Simulation summary

ordered Sn0.5Ge0.25Si0.25 (space group No. 115), biaxially strained by -1% in the (001) plane by r²SCAN → atomic volume 27.6 Å3/atom
ordered Cd0.5Hg0.25Zn0.25Te (space group No. 6) by PET-OMAD-S+D3(BJ) (machine-learned potential) → atomic volume 31.4 Å3/atom
GeSi11 (space group No. 115) by GGA-PBEsol → atomic volume 20.3 Å3/atom
RhAl (space group No. 166) by TM → atomic volume 13.2 Å3/atom
TiPdCuIn (space group No. 216) by OFR2 → atomic volume 15.5 Å3/atom
YPb2SbO6 (space group No. 12) by DFT-LDA → atomic volume 14.1 Å3/atom [experiment: YPb2SbO6 (C2/c): volume = 14.33 Å³/atom (300 K, diffraction)]
ZrCu2Si2 (space group No. 69) by DFT-LDA → atomic volume 13.8 Å3/atom
In3AlAs4 (space group Pm) by BEEF-vdW → atomic volume 28.4 Å3/atom
BaO (space group No. 194), 2 GPa by GGA-PBEsol → atomic volume 23.6 Å3/atom
rutile-type IrO2, +1.5% strain applied along the [001] axis by GGA-PBEsol → atomic volume 10.6 Å3/atom [experiment: unstrained IrO2 (P42/mnm): volume = 10.68 Å³/atom (diffraction)]
Ga5AlP2Sb4 (space group No. 156) by PET-OMAD-S (machine-learned potential) → atomic volume 25.7 Å3/atom
V2O5 (space group No. 2), 6 GPa by SevenNet-0 (machine-learned potential) → atomic volume 11.9 Å3/atom [experiment: V2O5 (Pmmn) at ambient pressure: volume = 12.80 Å³/atom (292 K, diffraction)]